1. TaVO5 (P2/m), biaxially strained by +3% in the (001) plane: PET-MAD-S 1.6 (machine-learned potential) (remark: doubtful: it relaxed to a cell whose proportions differ from the given one's by over 8%) cell volume per atom 16 Å³ per atom [experimental value: unstrained TaVO5 (Pnma): volume = 16.19 Å³/atom (diffraction)]
2. LiBa3N (P63/mmc): PET-OMat-S (machine-learned potential) cell volume per atom 41 Å³ per atom
3. ZrWN (P4/nmm): DFT-PBEsol theoretical band gap 0.0 eV
4. ordered Sn0.25Si0.25Ge0.5 (P3m1), biaxially strained by -1.6% in the (0001) plane: GFN1-xTB (tight binding) cell volume per atom 25 Å³ per atom
5. WAl5 (P6322): DFT (LDA) N(E) within ~0.4 eV of E_F 0.174 states/eV per atom
6. B2 FeCo: DFT-PBEsol total magnetic moment per atom 2.3 μB/atom [experimental value: saturation moment per atom = 2.4 μB (nearly complete atomic order)]
7. LiC6 (P6/mmm), -3% biaxial strain in the (0001) plane: DFT-PBEsol (remark: without LO-TO splitting) highest phonon wavenumber at q = 0 (without LO–TO splitting) 1638 cm-1 [experimental value: unstrained LiC6 (P6/mmm): highest zone-centre phonon = 1595 cm⁻¹ (Raman)]
8. Ba2BiTaO6 (Pmm2): DFT-PBE cell volume per atom 18 Å³ per atom